Computed values

rutile TiO2 (biaxial ε∥ = -1.2%, (110) plane) was studied in GFN1-xTB (tight binding), where its direction-averaged hole mass mh (harmonic mean) equals 0.863 m_0, its total energy per atom referenced to zero strain equals 3.208 meV per atom and its average of the two in-plane principal stresses (tension taken as positive) equals -4.726 GPa. In experiments on unstrained TiO2 (anatase, I41/amd), the hole mass is 0.8 m_e (298 K).
MgCrO4 (space group I41/amd) was studied in PBEsol, where its electron effective mass m* equals 1.45 m_0.
A 2D sheet of Bi2S3 was studied in PBE+D3, where its VBM depth below vacuum equals 6.47 eV.
Within HSE06@PBE, a 2D sheet of ordered In0.5Ga0.5S0.5Se0.5 (+4.8% in-plane uniaxial strain perpendicular to the shortest lattice vector) (remark: doubtful) is found to have a VBM depth below vacuum of 6.61 eV.
zinc-blende CdTe (space group F-43m) was studied in PBEsol, where its polycrystalline shear modulus in the Voigt-Reuss-Hill approximation equals 14.16 GPa, its Young's modulus E in the Hill approximation equals 38.12 GPa, its elastic stiffness constant C11 equals 52.73 GPa, its elastic stiffness constant C12 equals 35.59 GPa and its elastic stiffness constant C44 equals 19.82 GPa. Measurements on it find a shear modulus of 14.2 GPa, a Young's modulus of 38.4 GPa, a C11 of 53.3 GPa (single crystal, 293 K, ultrasonic), a C12 of 36.81 GPa (zincblende, 298 K) and a C44 of 19.6 GPa (zincblende, 77 K).
RuSn2 (space group I4/mcm) (pressure: 10 GPa) was studied in PBEsol, where its density of electronic states g(E) within roughly 0.2 eV on either side of the Fermi level equals 0.600 states/eV per atom.
Within PBE, Ba2SrTi3O9 (space group Cm) (-0.5% biaxial strain in the (001) plane) is found to have an electron effective mass m* of 1.10 m_0.
Within PBE, CuBi (space group P63/mmc) (uniaxial strain ∥ [1-100]: +3.6%, transverse dimensions constant) is found to have a density of electronic states g(E) within roughly 0.2 eV on either side of the Fermi level of 0.438 states/eV per atom, a ⟨vF⟩ of 8.095 10⁵ m/s, a total energy per atom referenced to zero strain of 8.206 meV per atom and a uniaxial normal stress (compression negative) of 3.307 GPa.
Within PET-OMAD-S (machine-learned potential), Rb4Au7Sn2 (space group R-3m) (biaxial ε∥ = +0.75%, (11-20) plane) is found to have a total energy per atom referenced to zero strain of 0.479 meV per atom and an average of the two in-plane principal stresses (tension taken as positive) of 0.363 GPa.
ordered Ta5Ge1.5Si1.5 (space group Fmm2) was studied in WC (remark: doubtful: it includes the strain energy of another functional's geometry), where its formation energy per atom equals -0.50 eV per atom.
Within optB88-vdW, Cd3HgZn2S6 (space group P3m1) is found to have a volume of 24.3 A^3/atom.
Within PBEsol, Ga5AlP6 (space group C222) is found to have a direction-averaged hole mass mh (harmonic mean) of 0.228 m_0.
ZrC (space group P63/mmc) (at 10 GPa) was studied in PBE, where its volume equals 12.4 A^3/atom. Measurements on ZrC (Fm-3m) at ambient pressure find a volume of 12.98 Å³/atom (298 K, diffraction).
BaSrOSe (space group P4/mmm) was studied in SevenNet-l3i5 (machine-learned potential), where its volume equals 27.7 A^3/atom.
Within r2SCAN, defect chalcopyrite CdGa2Se4 (space group I-4) (-1% biaxial strain in the (001) plane) is found to have a computed minimum direct band gap of 1.936 eV. Experimentally, unstrained CdGa2Se4 (I-4) has a smallest direct gap of 2.43 eV (direct, optical absorption).
Within HSE06, ordered Hg0.5Zn0.5S (space group P3m1) is found to have a computed VBM–CBM gap of 1.52 eV.